{"compound": "Ge4 Pb1 Si3", "space_group": "Amm2", "method": "AM05", "remark": "doubtful: it includes the strain energy of another functional's geometry", "ΔE_f [eV atom⁻¹]": 0.16}
{"compound": "O3 Pr2", "space_group": "P-3m1", "system": "-0.5% uniaxial strain along [0001]", "method": "SevenNet-0 (machine-learned potential)", "ΔE vs. the undeformed cell [meV atom⁻¹]": 0.100, "axial stress under uniaxial loading (tensile positive) [GPa]": -0.427}
{"compound": "Ge1 Mg1 N2", "space_group": "P21/c", "system": "+1% biaxial strain in the (010) plane", "method": "RPBE", "conduction-band effective mass [mₑ]": 0.23}
{"compound": "cementite-type Co3C", "method": "WC", "total magnetic moment per atom [μ_B/atom]": 0.80}
{"compound": "ideal β-cristobalite SiO2", "system": "+2.4% uniaxial strain along [001]", "method": "non-SCC DFTB (tight binding)", "ΔE vs. the undeformed cell [meV atom⁻¹]": 2.565, "axial stress under uniaxial loading (tensile positive) [GPa]": 2.176}
{"compound": "h-BN", "system": "+1.2% uniaxial strain along [1-100]", "expt.": "unstrained BN (P63/mmc): volume 9.04 Å³/atom (diffraction)", "method": "DFT-LDA", "average volume per atom [Å^3/atom]": 8.8}
{"compound": "Ca3 O6 W1", "space_group": "R-3", "expt.": "Ca3 O6 W1 (P21/c): formation enthalpy -2933 kJ/mol, or -3.0399 eV/atom (298 K)", "method": "rSCAN", "remark": "doubtful: it includes the strain energy of another functional's geometry", "ΔE_f [eV atom⁻¹]": -3.07}
{"compound": "cubic Sr2MgWO6", "system": "+3.6% biaxial strain in the (001) plane", "method": "GGA-PBEsol", "ΔE vs. the undeformed cell [meV atom⁻¹]": 24.56, "average in-plane normal stress (+ tensile, − compressive) [GPa]": 8.619}
{"compound": "A-type Lu2O3", "space_group": "P-3m1", "expt.": "Lu2O3 (Ia-3): bulk modulus 139 GPa (293 K)", "method": "GGA-PBE", "K_0 [GPa]": 156}
{"compound": "Bi1 Sb1 Se1 Te2", "space_group": "R3m", "method": "PBE+D3(BJ)", "K_0 [GPa]": 39}
{"compound": "Co1 Cu1 Ta1", "space_group": "Imma", "method": "EAM (force field)", "VRH shear modulus G [GPa]": 66.09, "Young's modulus (Voigt–Reuss–Hill average) [GPa]": 176.1, "ν_VRH": 0.332, "longitudinal acoustic velocity (polycrystalline average) [km s⁻¹]": 4.541, "transverse wave speed c_T in a polycrystalline solid [km s⁻¹]": 2.276, "Debye temperature derived from elastic moduli [K]": 321.9}
{"compound": "Mo1 S2 Se2 W1", "space_group": "P3m1", "expt.": "Mo1 S2 Se2 W1 (alloy, P63/mmc): optical gap 1.74 eV (nanostructure, UV-Vis absorbance)", "method": "GFN1-xTB (tight binding)", "calculated energy gap [eV]": 1.07}
{"compound": "antifluorite Mg2Ge", "space_group": "Fm-3m", "system": "at 3 GPa", "expt.": "Mg2Ge (Fm-3m) at ambient pressure: electron mass 0.18 m_e (density-of-states)", "method": "r2SCAN meta-GGA", "conduction-band effective mass [mₑ]": 0.24}
{"compound": "O4 Ti1 V1", "space_group": "Pnc2", "system": "-3.6% biaxial strain in the (100) plane", "method": "GGA-PBEsol", "length of lattice vector a [Å]": 5.012, "lattice parameter b [Å]": 4.317, "cell parameter along the c axis [Å]": 5.243, "ρ_calc [g cm⁻³]": 4.767, "mean nearest-neighbour (NN) spacing [Å]": 1.849, "shortest V–neighbor distance in the first coordination shell [Å]": 1.844}
{"compound": "Al4 Co1 Ni1 Rh2", "space_group": "P4/mmm", "method": "GGA-PBEsol", "average volume per atom [Å^3/atom]": 12.4}
{"compound": "YSc2InN4", "space_group": "I4/mmm", "system": "+0.75% uniaxial strain along [100]", "method": "revPBE", "calculated E_g^dir [eV]": 0.719}
{"compound": "rutile SnO2", "space_group": "P42/mnm", "system": "-0.75% uniaxial strain along [100]", "expt.": "unstrained SnO2 (P42/mnm): volume 11.91 Å³/atom (diffraction)", "method": "r2SCAN meta-GGA", "average volume per atom [Å^3/atom]": 12.1}
{"compound": "Ag3 Au1 Cu2 Sn2", "space_group": "Amm2", "system": "at 15 GPa", "method": "LAK", "electronic DOS in a window of about ±0.2 eV centered on the Fermi energy [states/eV per atom]": 0.245}
{"compound": "C3 Ge3 Si4 Sn2", "space_group": "P3m1", "system": "+3.6% biaxial strain in the (0001) plane", "method": "rev-vdW-DF2", "remark": "doubtful", "shortest Ge–neighbor distance in the first coordination shell [Å]": 2.301}
{"compound": "N2 Sr2 Zn1", "space_group": "I4/mmm", "system": "+2% biaxial strain in the (100) plane", "method": "DFT-LDA", "ΔE vs. the undeformed cell [meV atom⁻¹]": 8.284, "average in-plane normal stress (+ tensile, − compressive) [GPa]": 3.619}
{"compound": "Ba4 F14 Mn3", "space_group": "P-62m", "method": "r2SCAN meta-GGA", "largest local magnetic moment (spin contribution) [μ_B]": 4.610}
{"compound": "Cl1 Cs4 P1", "space_group": "P-6m2", "method": "optB86b-vdW", "direction-averaged hole mass m_h (harmonic mean) [mₑ]": 1.688}
{"compound": "Ba1 S2", "space_group": "C2/c", "system": "+2% biaxial strain in the (001) plane", "expt.": "unstrained Ba1 S2 (C2/c): volume 29.04 Å³/atom (diffraction)", "method": "PET-OMAD-S+D3(BJ) (machine-learned potential)", "average volume per atom [Å^3/atom]": 27.7}
{"compound": "Ni4SiGe", "space_group": "P-6m2", "system": "on the lattice of Pd4SiGe", "method": "GGA-PBEsol", "electronic DOS in a window of about ±0.2 eV centered on the Fermi energy [states/eV per atom]": 0.796}
{"compound": "HfSn3Se8", "space_group": "P-3m1", "system": "-2.4% biaxial strain in the (0001) plane", "method": "PBE+D3(BJ)", "(0001) out-of-plane strain [%]": 2.224}
{"compound": "OsSbS", "space_group": "P21/c", "expt.": "band gap 1.2 eV (powder, 300 K, handbook value)", "method": "HSE06@PBE", "calculated energy gap [eV]": 1.87}
{"compound": "B1 F4 In1 Te1", "space_group": "F-43m", "method": "GGA-PBE", "remark": "doubtful", "lowest zone-center optical phonon frequency (negative if imaginary) [1/cm]": 26.08}
{"compound": "Cu2 Ni1 Ti1", "space_group": "F-43m", "method": "GGA-PBE", "calculated energy gap [eV]": 0.00}
{"compound": "In2 P2 Sr1", "space_group": "P63/mmc", "system": "+3% uniaxial strain along [0001]", "method": "SCAN", "calculated E_g^dir [eV]": 0.878}
{"compound": "GaAl3N4", "space_group": "P3m1", "system": "-1.5% biaxial strain in the (0001) plane", "method": "GGA-PBEsol", "ΔE vs. the undeformed cell [meV atom⁻¹]": 7.143, "average in-plane normal stress (+ tensile, − compressive) [GPa]": -7.162}
{"compound": "Pd3TeSe5", "space_group": "P31m", "method": "GGA-PBEsol", "ΔE_f [eV atom⁻¹]": -0.34}
{"compound": "Bi2 S1 Se1 Te1", "space_group": "R3m", "system": "+0.5% biaxial strain in the (0001) plane", "method": "PBE+D3(BJ)", "calculated energy gap [eV]": 0.20}